formula & space group & case & functional & remark & result & expt. \\
\hline
LaCuZnGa2 (100) & I-4m2, No. 119 & 6.4 Å film & GGA-PBEsol & doubtful & D(E) averaged from about 0.2 eV below to about 0.2 eV above EF 0.677 states/eV per atom & - \\
ilmenite-type zinc tin trioxide & - & W on the Zn site (W(Zn)), 1 in 8 & r²SCAN0 & - & calculated widest band gap in the vicinity of the Fermi level 2.375 eV; calculated gap between the highest occupied and lowest unoccupied levels 2.216 eV; net spin magnetization integrated over the cell 2 μB & undoped ZnSnO3 (R-3): optical gap = 3.7 eV (at an unstated temperature, by optical absorption) \\
InSiTe3 & P-31m & sheet, 2 layers & HSE06+D3 & - & EA 4.33 eV & - \\
dicesium plutonyl tetrachloride (001) & C2/m, No. 12 & 5.9 Å film & GGA-PBEsol & doubtful: the run may have ended in a false, metastable or unconverged electronic or spin state & E_vac − E_VBM 5.51 eV & - \\